A neutral K vacancy in elpasolite-type K2LiFeF6 [Fm-3m] (30-atom cell) was studied in DFT-r2SCAN, where its calculated widest gap near the Fermi level equals 1.861 eV and its calculated gap between filled and empty levels equals 0.000 eV.
A neutral $\mathrm{Ga_{Li}}$ center in LiZn$_2$GaSe$_4$ [#121] (supercell of 40 atoms) was studied in r2SCANh, where its calculated widest gap near the Fermi level equals 1.563 eV and its calculated gap between filled and empty levels equals 1.167 eV.
A neutral $\mathrm{V_{S}}$ center (site 2 of 3) in ordered HfS$_{1.5}$Se$_{0.5}$ [#11] (supercell of 24 atoms) was studied in HSE06+D3(BJ) (remark: doubtful: a hybrid seldom loses a moment, so this one has probably kept a false state from its start), where its calculated widest gap near the Fermi level equals 1.171 eV, its calculated gap between filled and empty levels equals 0.000 eV, its net spin moment of the cell equals 0.000 μB and its largest spin moment on one atom equals 0.048 μB.
Within HSE06+D3(BJ), a neutral $\mathrm{V_{Se}}$ center (next to 2 Hf and 1 Zr) in HfZrSe$_3$Te [#12] (supercell of 36 atoms) (remark: doubtful: the moment doesn't fit the electron count, so bands are partly filled on this k-mesh) is found to have a calculated widest gap near the Fermi level of 0.468 eV, a calculated gap between filled and empty levels of 0.000 eV, a net spin moment of the cell of 0.501 μB and a largest spin moment on one atom of 0.057 μB.
Within rMS-RPBEl, ThOI$_2$ [#160] is found to have a calculated widest gap near the Fermi level of 1.710 eV and a calculated gap between filled and empty levels of 1.710 eV.
Mg$_2$RuH$_4$ [#63] was studied in HLE16, where its calculated widest gap near the Fermi level equals 0.772 eV and its calculated gap between filled and empty levels equals 0.772 eV.
Si3Ge2Sn [Pmm2] was studied in DFT-HSE06, where its calculated widest gap near the Fermi level equals 0.625 eV and its calculated gap between filled and empty levels equals 0.625 eV.
Zn$_3$Mo$_2$O$_9$ [#11] was studied in DFT-HSE06, where its calculated widest gap near the Fermi level equals 4.794 eV and its calculated gap between filled and empty levels equals 4.794 eV.
Measurements on undoped As2S3 (monoclinic, P21/c) find a band gap of 2.5 eV. A $\mathrm{Te_{S}}$ center (site 1 of 3) in orpiment (arsenic(III) sulfide) (1-in-24 replacement) was studied in DD-RSH-CAM, where its calculated widest gap near the Fermi level equals 2.825 eV and its calculated gap between filled and empty levels equals 2.825 eV.
As measured, undoped ScNbO4 (monoclinic wolframite-type, P2/c) has a band gap of 4.8 eV (powder, UV-vis diffuse reflectance). Li substituting for Sc in wolframite-type ScNbO4 [P2/c] (1 in 8) was studied in DFT-HSE06, where its calculated widest gap near the Fermi level equals 3.128 eV, its calculated gap between filled and empty levels equals 1.868 eV, its net spin moment of the cell equals 2 μB and its largest spin moment on one atom equals 0.809 μB.
Within DD-RSH-CAM, a neutral $\mathrm{V_{S}}$ center (5-fold site) in Sr$_4$GeS$_5$ [#79] (supercell of 40 atoms) is found to have a calculated widest gap near the Fermi level of 2.105 eV and a calculated gap between filled and empty levels of 2.105 eV.
Experimentally, LuVO4 (I41/amd) has a band gap of 3.79 eV (normal-incidence reflectance maximum). lutetium orthovanadate [#15] was studied in DD-r2SCANH, where its calculated widest gap near the Fermi level equals 4.611 eV and its calculated gap between filled and empty levels equals 4.611 eV.
In the lab, SiO2 (phase not stated) shows a band gap of 9.0 eV (300 K). α-cristobalite SiO2 [P41212] was studied in DFT-HSE06, where its calculated widest gap near the Fermi level equals 7.534 eV and its calculated gap between filled and empty levels equals 7.534 eV.
Within r2SCAN+rVV10, a neutral $\mathrm{V_{O}}$ center in K$_2$Sc$_2$As$_2$O [#139] (supercell of 35 atoms) is found to have a calculated widest gap near the Fermi level of 0.236 eV and a calculated gap between filled and empty levels of 0.000 eV.
Within DD-r2SCANH, a $\mathrm{Sn_{P}}$ center in strontium diphosphate [#12] (16.7% Sn doping) (remark: doubtful) is found to have a calculated widest gap near the Fermi level of 5.480 eV.
Experimentally, undoped Ag2ZnSiS4 (Pc) has an optical gap of 3.28 eV. A $\mathrm{Se_{S}}$ center (site 2 of 4) in wurtz-kesterite Ag$_2$ZnSiS$_4$ (1-in-16 replacement) was studied in DFT-r2SCAN, where its calculated widest gap near the Fermi level equals 2.169 eV and its calculated gap between filled and empty levels equals 2.169 eV.
Within DFT-HSE06, Ag2CdSnSSe3 [Cm] is found to have a calculated widest gap near the Fermi level of 0.852 eV and a calculated gap between filled and empty levels of 0.852 eV.
Within GW (G₀W₀@r2SCAN), a $\mathrm{Ga_{Al}}$ center in calcium titanate-type magnesium aluminum oxide (1-in-20 replacement) is found to have a calculated widest gap near the Fermi level of 8.020 eV and a calculated gap between filled and empty levels of 8.020 eV.
A $\mathrm{La_{Ba}}$ center in K$_2$BaBiH [#10] (1-in-6 replacement) was studied in DFT-HSE06, where its calculated widest gap near the Fermi level equals 0.866 eV and its calculated gap between filled and empty levels equals 0.000 eV.
Within DSH, a $\mathrm{Ge_{N}}$ center in C$_2$NH$_8$Br [#11] (1-in-4 replacement) is found to have a calculated widest gap near the Fermi level of 4.281 eV, a calculated gap between filled and empty levels of 1.800 eV, a net spin moment of the cell of 1 μB and a largest spin moment on one atom of 0.182 μB.
In the lab, undoped TiO2 (tetragonal) shows a band gap of 3.1 eV. Within DFT-HSE06, a $\mathrm{Sb_{Ti}}$ center in ramsdellite-type titania (12.5% Sb doping) is found to have a calculated widest gap near the Fermi level of 3.404 eV and a calculated gap between filled and empty levels of 0.000 eV.
Experimentally, undoped Ag2CdGeS4 (orthorhombic, Pna2_1, Pna21) has a band gap of 2.32 eV. A $\mathrm{Zn_{Cd}}$ center in Ag$_2$CdGeS$_4$ [#33] (1-in-4 replacement) was studied in SOGGA, where its calculated widest gap near the Fermi level equals 0.857 eV and its calculated gap between filled and empty levels equals 0.857 eV.
Measurements on undoped Nb2O5 (amorphous) find a band gap of 3.4 eV. A $\mathrm{Li_{Nb}}$ center in B-niobium(V) oxide (1-in-8 replacement) was studied in DFT-HSE06 (remark: doubtful), where its calculated widest gap near the Fermi level equals 2.336 eV.
HfZr3Se8 [R-3m] was studied in rVV10, where its calculated widest gap near the Fermi level equals 0.223 eV and its calculated gap between filled and empty levels equals 0.223 eV.
Within r2SCAN+D3(BJ), a neutral $\mathrm{O_{i}}$ center in AgHg$_2$InS$_4$ [#121] (supercell of 32 atoms) is found to have a calculated widest gap near the Fermi level of 0.466 eV and a calculated gap between filled and empty levels of 0.466 eV.
Within DFT-HSE06, a $\mathrm{Sn_{Ga}}$ center (site 1 of 2) in Ga$_4$Al$_3$P$_7$ [#44] (1-in-8 replacement) is found to have a calculated widest gap near the Fermi level of 1.932 eV and a calculated gap between filled and empty levels of 0.000 eV.
BaCuO$_6$I [#149] was studied in DFT-HSE06 (remark: doubtful), where its calculated widest gap near the Fermi level equals 2.596 eV.
Sc$_2$In$_3$Ga$_3$N$_8$ [#156] was studied in DFT-HSE06, where its calculated widest gap near the Fermi level equals 1.618 eV and its calculated gap between filled and empty levels equals 1.618 eV.
A neutral O interstitial in WMo3Se6Te2 [Imm2] (24-atom cell) was studied in DFT-PBEsol, where its calculated widest gap near the Fermi level equals 0.732 eV and its calculated gap between filled and empty levels equals 0.732 eV.
In the lab, undoped Ta2O5 (phase not stated) shows a band gap of 4.0 eV. Within SOGGA, Se substituting for O (site 3 of 3) in Ta2O5 [Cmmm] (2% Se) is found to have a calculated widest gap near the Fermi level of 1.301 eV and a calculated gap between filled and empty levels of 1.301 eV.
stannite Cu2HgSiTe4 [I-42m] was studied in DFT-HSE06, where its calculated widest gap near the Fermi level equals 0.826 eV and its calculated gap between filled and empty levels equals 0.826 eV.
In experiments on undoped Ga2O3 (beta, monoclinic, C2/m), the band gap is 4.6 eV (powder, 300 K, diffuse reflectance). A $\mathrm{P_{Ga}}$ center (6-fold site) in monoclinic gallium(III) oxide (1-in-16 replacement) was studied in PBEsol+U, where its calculated widest gap near the Fermi level equals 1.206 eV and its calculated gap between filled and empty levels equals 0.952 eV.